Calculated properties

AlB2-type HfB2, at 10 GPa by LDA (remark: without LO-TO splitting) → top zone-centre optical mode 870 cm⁻¹
Mo2IrCu in P4mm, no. 99 by PET-OMat-S (machine-learned potential) (remark: without LO-TO splitting) → top zone-centre optical mode 213 cm⁻¹
CaAl2Si2-type BaCd2As2 in P-3m1, no. 164 by PBEsol (remark: without LO-TO splitting) → top zone-centre optical mode 165 cm⁻¹
α-WC, +1.5% biaxial strain in the (10-10) plane by r²SCAN (remark: without LO-TO splitting) → top zone-centre optical mode 604 cm⁻¹
CaMgSi2O6 in R-3, no. 148 by PBEsol (remark: without LO-TO splitting) → top zone-centre optical mode 791 cm⁻¹; vs lab value: CaMgSi2O6 (C2/c): highest zone-centre phonon 1074 cm⁻¹ (powder, FTIR absorption peak)
CsCl-type MgLa, -2% uniaxial strain along [001] by LDA (remark: without LO-TO splitting) → top zone-centre optical mode 209 cm⁻¹
NiCuAl in Imm2, no. 44 by LDA (remark: without LO-TO splitting) → top zone-centre optical mode 320 cm⁻¹
LiHgN in F-43m, no. 216 by LDA (remark: without LO-TO splitting) → top zone-centre optical mode 291 cm⁻¹
hcp Re in P63/mmc, +2.4% biaxial strain in the (0001) plane by EAM (force field) (remark: without LO-TO splitting) → top zone-centre optical mode 249 cm⁻¹
HfZr3Al2C2 in P3m1, no. 156 by PET-OMat-S (machine-learned potential) (remark: without LO-TO splitting) → top zone-centre optical mode 577 cm⁻¹
Mg3PbSe4 in P-43m, no. 215 by PBEsol (remark: without LO-TO splitting) → top zone-centre optical mode 272 cm⁻¹
NbMo in P21/m, no. 11 by r²SCAN (remark: without LO-TO splitting) → top zone-centre optical mode 246 cm⁻¹
tetragonal BaMoO4, at 3 GPa by PBEsol (remark: without LO-TO splitting) → top zone-centre optical mode 896 cm⁻¹; vs lab value: BaMoO4 (I41/a) at ambient pressure: highest zone-centre phonon 892 cm⁻¹ (spontaneous Raman)
NaHg2 in Fd-3m, on the lattice of NaAg2 by PET-OMAD-S (machine-learned potential) (remark: without LO-TO splitting) → top zone-centre optical mode 225 cm⁻¹
CuAl in P-6m2, no. 187 by optB88-vdW (remark: without LO-TO splitting) → top zone-centre optical mode 284 cm⁻¹
ordered Mg0.5Zn0.5O in P3m1, no. 156, +4.5% uniaxial strain along [0001] by PBEsol (remark: without LO-TO splitting) → top zone-centre optical mode 521 cm⁻¹